Simulation summary

Task: estimate the revTPSS result for hexagonal magnesium diboride.
Answer: bulk modulus 151 GPa
Experimentally, it has a bulk modulus of 155 GPa (hexagonal MgB2 (AlB2 type), powder, 300 K, synchrotron x-ray diffraction in diamond anvil cell).

Task: estimate the HSEsol result for B2 ScCu (space group Pm-3m).
Answer: lattice constant a 3.228 Å
Experiment gives ScCu (Pm-3m) a = 3.256 Å (CsCl type, 298 K).

Q: What does vdW-DF-cx give for vacancy-ordered double perovskite Cs2SnBr6 (space group Fm-3m)?
A: The theoretical least direct gap is 1.19 eV.

Q: What does revPBE+D3 give for A15 Nb3Pb?
A: The volume is 18.3 Å³ per atom.
When Nb3Pb (Pm-3n) is measured, the volume is 18.96 Å³/atom (diffraction).